We ran HISS on Pt₃Se₄ in R-3m, #166 and found that its density of states within about 0.4 eV of the Fermi level is 0.250 states/eV per atom. When a neutral S vacancy in Y6As3TeS2 in C2/m (36-atom cell) is calculated with SOGGA, the density of states within about 0.4 eV of the Fermi level is 0.356 states/eV per atom. We ran DFT-r2SCAN on a neutral vacant silicon site (Vac_Si) (site 3 of 3) in Si₃Sn₂ in I-4m2, #119 (30-site supercell, μ_Si at the Si-rich limit) and found that its formation energy is 1.88 eV. When an indium substitutional on silicon (In_Si) in Ba₃Ga₂Si₂ in C2/m, #12 (site fraction 1/10) is calculated with DFT-PBEsol (remark: doubtful: it relaxed to a cell whose proportions differ from the given one's by over 8%), the substitution energy is 0.40 eV. We ran PET-OMat-S (machine-learned potential) on ScTeY (1 0 0) in P4/nmm, #129 (6.3 Å slab) and found that its surface energy is 0.81 J/m². When an ultrathin sheet of At₂Cd in R-3m, #166 (4-layer slab) is calculated with MGGAC, the calculated smallest direct gap is 2.759 eV. We ran DFT-r2SCAN on a neutral S vacancy (5-fold site) in Sc6ZrS8 in Fm-3m (30-atom cell) and found that its mean outward shift of the defect site's first shell of neighbours is 0.020 Å and its largest shift of a host atom is 0.116 Å. When ScTi3Co16Au4 in P-43m is calculated with DFT-PBEsol, the volume is 12.4 Å³ per atom. When Li4Sr4AsP3 in Pm is calculated with DFT-PBEsol, the hole mass (harmonic mean over directions) is 0.346 m_e, the shear modulus (Hill average) is 31.48 GPa, the Young's modulus (Hill average) is 76.47 GPa, the highest zone-centre vibration of the computed cell is 377.3 cm⁻¹, the energy of mixing from LiSrAs and LiSrP in the Pnma structure is 2.030 meV/atom and the Poisson's ratio (Hill average) is 0.215. We ran MACE-MPA-0 (machine-learned potential) on TaNbMo2 in Cmm2 and found that its bulk modulus is 260 GPa. We ran DFT-PBEsol on Al₂KNbO₆ (0 0 1) in C2/c, #15 (11.3 Å slab) and found that its mean distance to the nearest neighbour is 1.889 Å, its distance between the film's outermost nuclei is 9.781 Å and its shortest distance between two atoms is 1.749 Å. When an indium substitutional on scandium (In_Sc) in BCoNSc in P4/nmm, #129 (site fraction 1/8) is calculated with DFT-r2SCAN, the density of states within about 0.4 eV of the Fermi level is 0.299 states/eV per atom. When the (100) surface of ZrNi2In5 in I4/mmm (10.8 Å film) is calculated with DFT-PBEsol, the work function is 4.28 eV. We ran DFT-HSE06 on Ge₃LaPt (1 1 0) in P2/m, #10 (12.0 Å slab) and found that its calculated band gap is 0.00 eV. When Au₂Ca₇Pd₂ (0 1 0) in Imm2, #44 (15.2 Å slab) is calculated with MACE-MPA-0 (machine-learned potential), the surface energy is 0.59 J/m². We ran DFT-r2SCAN on FeScZn₄ in F-43m, #216 and found that its density of states within about 0.4 eV of the Fermi level is 0.438 states/eV per atom, its spin polarisation near the Fermi level is -59.37 % and its largest spin moment on one atom is 2.436 μB. When a germanium substitutional on phosphorus (Ge_P) (site 1 of 3) in AlAs₂B₄P₃ in R3m, #160 (site fraction 1/12) is calculated with AM05 (remark: doubtful: it includes the strain energy of another functional's geometry), the substitution energy is 1.26 eV. When O₃VZn in Cmcm, #63 is calculated with PBEsol+DMFT, the largest lasting moment of a d shell in the paramagnet is 1.014 μB and the largest instantaneous moment of a d shell is 1.590 μB. When a neutral vacant tantalum site (Vac_Ta) in HfSe₆TaTi in P1, #1 (pure-element reservoirs, 36-atom supercell) is calculated with PET-OMAD-S (machine-learned potential) (remark: doubtful: it includes the strain energy of another functional's geometry), the formation energy is 3.27 eV. We ran DFT-HSE06 on CoGeRuTi (1 1 0) in F-43m, #216 (6.3 Å slab) and found that its density of states within about 0.2 eV of the Fermi level is 0.224 states/eV per atom, its spin polarisation near the Fermi level is 15.06 % and its largest spin moment on one atom is 1.641 μB. When HI₂K in I4/mcm, #140 is calculated with G0W0+BSE, the refractive index at 589 nm with excitons is 2.003. Experiment gives bulk SnO2 (rutile, P42/mnm) a band gap of 3.8 eV (powder, UV-vis-NIR diffuse reflectance). We ran DFT-r2SCAN on an ultrathin sheet of tin dioxide in P-3m1, #164 (3-layer slab) and found that its calculated band gap is 2.83 eV. When Mo₄Ta₂Ti₅W in I4/mmm, #139 is calculated with DFT-HSE06, the formation energy is -0.01 eV per atom. Experimentally, Ag2GeS3 (Cmc21) has a band gap of 2.04 eV (powder, UV-vis diffuse reflectance). When Ag₂GeS₃ in Cmc2₁, #36 is calculated with DD-r²SCANH+SOC, the calculated widest gap near the Fermi level is 1.814 eV and the calculated gap between filled and empty levels is 1.814 eV.